Computed values

tetragonal Mn3 N2 [I4/mmm], -1.5% uniaxial strain parallel to [001]
functional: GGA-PBEsol
remark: not the ground state
lattice parameter along the a axis: 2.808 angstrom
lattice parameter c: 11.69 angstrom
density: 6.949 g/cm3
nearest-neighbor distance averaged over all atoms: 1.875 angstrom
shortest Mn nearest-neighbour distance: 1.841 angstrom
maximum distance from Mn to its first-shell neighbors: 2.000 angstrom
lab value: unstrained Mn3 N2 (I4/mmm): a = 2.977, c = 12.265 Å (powder, XRD Rietveld refinement)

S2 Ta1, ultrathin sheet
functional: GGA-PBEsol
lattice parameter along the a axis: 3.331 angstrom
nearest-neighbor distance averaged over all atoms: 2.460 angstrom
z_max − z_min of the atomic positions: 3.069 angstrom

Ge2SnSi3C6 [P1]
functional: r²SCAN
lattice parameter along the a axis: 5.599 angstrom
b lattice parameter: 5.603 angstrom
lattice parameter c: 5.702 angstrom
density: 4.781 g/cm3
nearest-neighbor distance averaged over all atoms: 1.796 angstrom

tetragonal Cl4 Fe1 Pd1 [I-4], parallel spins
functional: GGA-PBEsol
lattice parameter along the a axis: 7.011 angstrom
lattice parameter c: 6.193 angstrom
density: 3.317 g/cm3
nearest-neighbor distance averaged over all atoms: 2.238 angstrom

orthorhombic O4 Pb3 [Pbam], +0.5% uniaxial strain parallel to [100]
functional: HSE06
lattice parameter along the a axis: 7.182 angstrom
b lattice parameter: 9.938 angstrom
lattice parameter c: 3.438 angstrom
density: 9.278 g/cm3
nearest-neighbor distance averaged over all atoms: 2.204 angstrom
shortest O nearest-neighbour distance: 2.143 angstrom
lab value: unstrained O4 Pb3 (P42/mbc): density 9.05 g/cm³ (powder)

orthorhombic Cd4 S1 Se2 Te1 [Pmm2], pressure: 2 GPa
functional: r²SCAN
lattice parameter along the a axis: 4.323 angstrom
b lattice parameter: 8.662 angstrom
lattice parameter c: 6.072 angstrom
density: 5.603 g/cm3
nearest-neighbor distance averaged over all atoms: 2.599 angstrom
mean Cd-site bond distance (CN = 4): 2.647 angstrom

trigonal C8 Mo1 Nb4 Si3 [P3m1], biaxial ε_∥ = +0.8%, (0001) plane
functional: r²SCAN
lattice parameter along the a axis: 3.248 angstrom
lattice parameter c: 22.29 angstrom
density: 5.283 g/cm3
nearest-neighbor distance averaged over all atoms: 1.985 angstrom
shortest Si nearest-neighbour distance: 1.912 angstrom
maximum distance from Si to its first-shell neighbors: 1.960 angstrom

HfWTi3C5 [R3m]
functional: r²SCAN
lattice parameter along the a axis: 3.110 angstrom
lattice parameter c: 38.14 angstrom
density: 8.824 g/cm3
nearest-neighbor distance averaged over all atoms: 2.187 angstrom
shortest Hf nearest-neighbour distance: 2.257 angstrom
maximum distance from Hf to its first-shell neighbors: 2.269 angstrom

tetragonal Ge1 Ta1 Y1 [P4/nmm]
functional: r²SCAN
lattice parameter along the a axis: 4.030 angstrom
lattice parameter c: 7.785 angstrom
density: 8.998 g/cm3
nearest-neighbor distance averaged over all atoms: 2.841 angstrom

orthorhombic Mo1 P2 [Cmc2_1], pressure: 6 GPa
functional: r²SCAN
lattice parameter along the a axis: 3.126 angstrom
b lattice parameter: 11.11 angstrom
lattice parameter c: 4.945 angstrom
density: 6.110 g/cm3
nearest-neighbor distance averaged over all atoms: 2.249 angstrom
shortest Mo nearest-neighbour distance: 2.462 angstrom
lab value: Mo1 P2 (Cmc21): a = 3.13, b = 11.12 Å (single crystal, single-crystal X-ray diffraction, on the paper's own axes)

orthorhombic Co3 Fe3 Ni5 Pd1 [Pmm2], pressure: 16 GPa
functional: GGA-PBEsol
lattice parameter along the a axis: 3.459 angstrom
b lattice parameter: 3.496 angstrom
lattice parameter c: 10.33 angstrom
density: 9.897 g/cm3
nearest-neighbor distance averaged over all atoms: 2.415 angstrom
shortest Co nearest-neighbour distance: 2.398 angstrom

rhombohedral Fe3 Mn1 [R-3m]
functional: GGA-PBEsol
lattice parameter along the a axis: 7.885 angstrom
lattice parameter c: 2.389 angstrom
density: 8.614 g/cm3
nearest-neighbor distance averaged over all atoms: 2.389 angstrom

tetragonal Pd1 Pt1 Sc2 [P4/mmm]
functional: r²SCAN
remark: doubtful: the k-mesh, or the interpolation on it, may be too coarse
lattice parameter along the a axis: 3.327 angstrom
lattice parameter c: 25.80 angstrom

rhombohedral Hg7 Se6 Te1 [R3m]
functional: r²SCAN
lattice parameter along the a axis: 4.419 angstrom
lattice parameter c: 75.77 angstrom
density: 7.797 g/cm3
nearest-neighbor distance averaged over all atoms: 2.689 angstrom
shortest Se nearest-neighbour distance: 2.655 angstrom
maximum distance from Se to its first-shell neighbors: 2.698 angstrom

rhombohedral Ag2 Ga1 In1 La4 [R-3m]
functional: r²SCAN
lattice parameter along the a axis: 5.445 angstrom
lattice parameter c: 26.68 angstrom
density: 6.951 g/cm3
nearest-neighbor distance averaged over all atoms: 3.247 angstrom

monoclinic Al8 Nb1 Ti3 [Cm], +2% uniaxial strain parallel to [010]
functional: r²SCAN
lattice parameter along the a axis: 7.775 angstrom
b lattice parameter: 8.128 angstrom
lattice parameter c: 6.353 angstrom
density: 3.931 g/cm3
nearest-neighbor distance averaged over all atoms: 2.712 angstrom
shortest Ti nearest-neighbour distance: 2.697 angstrom

orthorhombic Ag1 F2 [Cmce], biaxial ε_∥ = +0.5%, (010) plane
functional: r2SCAN+D3(BJ)
lattice parameter along the a axis: 5.711 angstrom
b lattice parameter: 5.596 angstrom
lattice parameter c: 5.219 angstrom
density: 5.808 g/cm3
nearest-neighbor distance averaged over all atoms: 2.084 angstrom
shortest Ag nearest-neighbour distance: 2.084 angstrom
lab value: unstrained Ag1 F2 (orthorhombic, Pbca): density 5.942 g/cm³

trigonal Al2 Mo1 Ti3 [P-3m1]
functional: r²SCAN
lattice parameter along the a axis: 4.478 angstrom
lattice parameter c: 5.512 angstrom
density: 5.092 g/cm3
nearest-neighbor distance averaged over all atoms: 2.692 angstrom
shortest Ti nearest-neighbour distance: 2.659 angstrom
maximum distance from Ti to its first-shell neighbors: 3.237 angstrom

HfSn4Se10 [P-3m1], +1% biaxial strain in the (0001) plane
functional: r2SCAN+D3(BJ)
lattice parameter along the a axis: 3.847 angstrom
lattice parameter c: 30.89 angstrom
density: 6.053 g/cm3
nearest-neighbor distance averaged over all atoms: 2.712 angstrom
shortest Hf nearest-neighbour distance: 2.685 angstrom
maximum distance from Hf to its first-shell neighbors: 2.685 angstrom

orthorhombic Bi2 Te3 [Fdd2], biaxial ε_∥ = +1%, (100) plane
functional: GGA-PBEsol
lattice parameter along the a axis: 13.28 angstrom
b lattice parameter: 14.18 angstrom
lattice parameter c: 7.359 angstrom
density: 7.678 g/cm3
nearest-neighbor distance averaged over all atoms: 3.044 angstrom
shortest Bi nearest-neighbour distance: 3.005 angstrom
lab value: unstrained Bi2 Te3 (tetradymite, R-3m): density 7.7 g/cm³

monoclinic Co7 Fe2 Pt3 [Cm], biaxial ε_∥ = -1%, (001) plane
functional: GGA-PBEsol
lattice parameter along the a axis: 13.07 angstrom
b lattice parameter: 2.590 angstrom
lattice parameter c: 8.352 angstrom
density: 13.03 g/cm3
nearest-neighbor distance averaged over all atoms: 2.433 angstrom
shortest Co nearest-neighbour distance: 2.383 angstrom

monoclinic In1 Lu1 Sc2 Se8 Tl4 [C2/m]
functional: r²SCAN
lattice parameter along the a axis: 13.93 angstrom
b lattice parameter: 8.037 angstrom
lattice parameter c: 9.020 angstrom
density: 7.019 g/cm3
nearest-neighbor distance averaged over all atoms: 2.893 angstrom
lattice parameter β (conventional cell): 121.0 deg

CrOCl, sheet, -1% uniaxial strain in its plane, at right angles to a shortest lattice vector
functional: r²SCAN
lattice parameter along the a axis: 3.196 angstrom
b lattice parameter: 3.829 angstrom
nearest-neighbor distance averaged over all atoms: 2.085 angstrom
z_max − z_min of the atomic positions: 5.083 angstrom
shortest Cl nearest-neighbour distance: 2.326 angstrom
maximum distance from Cl to its first-shell neighbors: 2.326 angstrom

Ti3Ni3PtBi4 [Cm]
functional: r²SCAN
lattice parameter along the a axis: 8.635 angstrom
b lattice parameter: 8.670 angstrom
lattice parameter c: 7.358 angstrom
density: 9.973 g/cm3
nearest-neighbor distance averaged over all atoms: 2.568 angstrom
lattice parameter β (conventional cell): 125.3 deg

rhombohedral perovskite LaCuO3
functional: r²SCAN
lattice parameter along the a axis: 5.496 angstrom
lattice parameter c: 13.16 angstrom
density: 7.247 g/cm3
nearest-neighbor distance averaged over all atoms: 2.053 angstrom
shortest Cu nearest-neighbour distance: 1.949 angstrom
maximum distance from Cu to its first-shell neighbors: 1.949 angstrom
lab value: a = 5.499, c = 13.217 Å (diffraction)

hexagonal C1 Ga1 Re2 [P6_3/mmc]
functional: r²SCAN
lattice parameter along the a axis: 2.865 angstrom
lattice parameter c: 14.04 angstrom
density: 15.12 g/cm3
nearest-neighbor distance averaged over all atoms: 2.285 angstrom
shortest Ga nearest-neighbour distance: 2.708 angstrom
maximum distance from Ga to its first-shell neighbors: 2.865 angstrom

monoclinic Co1 Fe6 Ni5 [P2/m], pressure: 3 GPa
functional: GGA-PBEsol
lattice parameter along the a axis: 6.043 angstrom
b lattice parameter: 2.458 angstrom
lattice parameter c: 8.570 angstrom
density: 8.969 g/cm3
nearest-neighbor distance averaged over all atoms: 2.454 angstrom
shortest Fe nearest-neighbour distance: 2.449 angstrom

monoclinic Cu2GeS3, biaxial ε_∥ = -3%, (100) plane
functional: HSE06
lattice parameter along the a axis: 6.549 angstrom
b lattice parameter: 10.99 angstrom
lattice parameter c: 6.242 angstrom
density: 4.595 g/cm3
nearest-neighbor distance averaged over all atoms: 2.221 angstrom
shortest Ge nearest-neighbour distance: 2.169 angstrom
lab value: Cu2GeS3 (Cc): a = 5.3 Å (on the paper's own axes); unstrained Cu2GeS3 (Cc): density 4.36 g/cm³

tetragonal Hg2 S1 Te2 Zn1 [I-4m2]
functional: GGA-PBEsol
lattice parameter along the a axis: 4.364 angstrom
lattice parameter c: 18.41 angstrom
density: 7.137 g/cm3
nearest-neighbor distance averaged over all atoms: 2.609 angstrom

rhombohedral C1 N4 Nb1 Zr4 [R3m], biaxial ε_∥ = +1.2%, (0001) plane
functional: r²SCAN
lattice parameter along the a axis: 3.282 angstrom
lattice parameter c: 39.14 angstrom
density: 7.177 g/cm3
nearest-neighbor distance averaged over all atoms: 2.287 angstrom
shortest Zr nearest-neighbour distance: 2.276 angstrom
maximum distance from Zr to its first-shell neighbors: 2.343 angstrom

hexagonal Ba1 Se3 Ti1 [P6_3/mmc], -1% uniaxial strain parallel to [0001]
functional: r²SCAN
lattice parameter along the a axis: 7.096 angstrom
lattice parameter c: 5.995 angstrom
density: 5.362 g/cm3
nearest-neighbor distance averaged over all atoms: 2.753 angstrom
shortest Ba nearest-neighbour distance: 3.548 angstrom
maximum distance from Ba to its first-shell neighbors: 3.619 angstrom
lab value: unstrained Ba1 Se3 Ti1 (2H-BaNiO3 type, P63/mmc): a = 7.054, c = 6.033 Å

monoclinic C2 N4 O4 Te3 [C2/c], +3% uniaxial strain parallel to [100]
functional: HSE06+D3
lattice parameter along the a axis: 14.77 angstrom
b lattice parameter: 9.118 angstrom
lattice parameter c: 9.252 angstrom
density: 3.506 g/cm3
nearest-neighbor distance averaged over all atoms: 1.506 angstrom
shortest N nearest-neighbour distance: 1.226 angstrom